As measured, MgSiO3 (R-3) has a = 4.735, c = 13.576 Å (akimotoite (ilmenite type), 298 K, after decompression from high-pressure run). We ran revPBE on akimotoite (magnesium metasilicate) (R-3) and found that its lattice constant a is 4.810 Å and its c lattice constant is 13.835 Å.
We ran HSE06+D3 on corundum-type Mg4Nb2O9 and found that its calculated min. direct gap is 5.41 eV.
We ran r2SCAN on LuCd4O(BO3)3 (Cm) and found that its unit-cell edge length b is 15.718 Å, its c lattice constant is 3.449 Å and its β angle is 99.68 deg.
When alpha-MnMoO4 (C2/m) is calculated with r2SCAN+D4 (remark: in its own antiferromagnetic order), the magnetic moment is 0.00 μB per atom.
Measurements on Nb3Al (Pm-3n) find a longitudinal speed of sound of 5.76 km/s (polycrystal, 300 K) and a Debye temperature of 290 K. We ran AM05 on Cr3Si-type triniobium aluminide and found that its sound velocity, longitudinal is 5.46 km s⁻¹, its shear-wave speed is 2.23 km s⁻¹ and its T_D is 280 K.
As measured, InI (Cmcm) has a formation enthalpy of -116 kJ/mol, or -0.601 eV/atom (298 K). When indium monoiodide (Cmcm) is calculated with AM05, the ΔH_f is -0.41 eV/atom.
When orthorhombic elemental iodine is calculated with PBE (remark: it relaxed far from the starting structure), the clamped-ion dielectric permittivity ε(∞) is 9.86.
When Ba3Er2P4S16 (Pbcn) (r²SCAN-relaxed geometry) is calculated with HISS (remark: 4f levels left out), the calculated VBM–CBM gap is 3.87 eV.
Measurements on CdF2 (Fm-3m) find a cohesive energy of 3.32 eV per atom (heats of formation). When fluorite cadmium difluoride (r²SCAN-relaxed geometry) is calculated with diffusion Monte Carlo, the cohesive energy (E_c) is 3.39 eV/atom.
As measured, CaMg(CO3)2 (R-3) has a static permittivity of 6.8 (dolomite, at GHz frequency). When dolomite calcium magnesium dicarbonate is calculated with revPBE+D3, the static dielectric constant κ is 7.9.
As measured, LiYF4 (I41/a) has a band gap of 10.48 eV. We ran mBJ on scheelite lithium yttrium tetrafluoride (r²SCAN-relaxed geometry) and found that its calculated min. direct gap is 9.79 eV.
When γ-bismuth tungsten oxide (r²SCAN-relaxed geometry) is calculated with G0W0 from r2SCAN, plus r2SCAN's shift by spin-orbit coupling, the calculated VBM–CBM gap is 3.66 eV.
We ran HSE06 on RbBa2P5O15 (Pc) and found that its calculated min. direct gap is 7.13 eV.
In the lab, LiInS2 (Pna21) shows a band gap of 3.57 eV (298 K). We ran DD-r2SCANH with spin-orbit coupling on orthorhombic lithium indium disulfide (r²SCAN-relaxed geometry) and found that its calculated min. direct gap is 4.04 eV.
When SbF3 (Ama2) is measured, a = 7.26, b = 7.46, c = 4.95 Å (diffraction, on the paper's own axes). When SbF3 (Ama2) is calculated with HSE06, the lattice constant a is 7.170 Å, the unit-cell edge length b is 7.728 Å and the c lattice constant is 5.168 Å.
We ran r2SCAN+rVV10, corrected for spin-orbit coupling on Fe2P-type Pt2Ge and found that its ΔH_f is -0.31 eV/atom.
When RbPb2Cl5 (P21/c) is calculated with r2SCAN, the volume per atom is 28.7 Å³ per atom.
In the lab, YPd3 (Pm-3m) shows a formation enthalpy of -316 kJ/mol, or -0.8188 eV/atom (direct synthesis calorimetry). We ran PBE+D3 on L12 YPd3 (Pm-3m) and found that its ΔH_f is -0.88 eV/atom.
When europium oxysulfate (C2/c) is calculated with r2SCAN+rVV10, the cohesive energy (E_c) is 5.42 eV/atom.
When ErPdSb (F-43m) is calculated with r2SCAN, corrected for spin-orbit coupling (remark: 4f levels left out), the calculated min. direct gap is 1.01 eV.
We ran mBJ on Ba6Al4(B6O13)(B6O14)(BO3)2 (P-1) (r²SCAN-relaxed geometry) and found that its calculated min. direct gap is 7.19 eV.
We ran PBE0 on γ-Ni31Si12 and found that its Ni spin magnetic moment m_s is 0.00 Bohr magnetons.
In the lab, Cs2Cd3Te4 (Ibam) shows a band gap of 2.45 eV (direct). When Cs2Cd3Te4 (Ibam) is calculated with r2SCANh, the calculated VBM–CBM gap is 2.66 eV.
Measurements on BeO (P63mc) find a shear modulus of 161.8 GPa (polycrystal, 298 K), a Young's modulus of 350 GPa (ceramic, 99.5% pure), a Poisson's ratio of 0.25 (ceramic, rough typical value), a C11 of 470 GPa (bromellite), a C12 of 126.5 GPa (wurtzite, single crystal, 298 K, adiabatic) and a C13 of 88.48 GPa (single crystal, 300 K). When α-beryllium monoxide is calculated with PBEsol, the isotropic modulus of rigidity is 155 GPa, the aggregate Young's modulus is 375 GPa, the Poisson coefficient ν in the isotropic approximation is 0.213, the second-order elastic constant C11 is 437 GPa, the second-order elastic constant C12 is 125 GPa and the second-order elastic constant C13 is 89.8 GPa.
Experimentally, NaBr (Fm-3m) has an electronic permittivity of 2.62 (NaCl structure, square of refractive index). When NaCl-type sodium bromide is calculated with r2SCAN+rVV10, the clamped-ion dielectric permittivity ε(∞) is 2.75.
We ran vdW-DF-cx on HgSb4S8 (C2/c) and found that its ΔH_f is -0.28 eV/atom.
As measured, NaAsS2 (P21/c) has a band gap of 2.23 eV. When NaAsS2 (P2_1/c) (r²SCAN-relaxed geometry) is calculated with HSE06 with spin-orbit coupling, the calculated VBM–CBM gap is 2.01 eV.
We ran revPBE+D3 on full-Heusler Co2FeGa and found that its Co spin magnetic moment m_s is 1.22 Bohr magnetons and its Fe spin magnetic moment m_s is 2.76 Bohr magnetons.
We ran r2SCAN on calcium zinc oxysulfide (P6_3mc) and found that its cohesive energy (E_c) is 4.42 eV/atom.
When Ba2GaSe4 (P21/c) is calculated with r2SCAN0, the volume per atom is 30.9 Å³ per atom.
As measured, LiB3O5 (Pna21) has a volume of 8.98 Å³/atom (173 K, diffraction). We ran r2SCAN0 on LBO (LiB3O5) (Pna21) and found that its volume per atom is 8.7 Å³ per atom.
As measured, Ni2ZrSn (Fm-3m) has a volume of 15.38 Å³/atom (diffraction). We ran r2SCAN0 on Ni2ZrSn (Fm-3m) and found that its volume per atom is 15.1 Å³ per atom.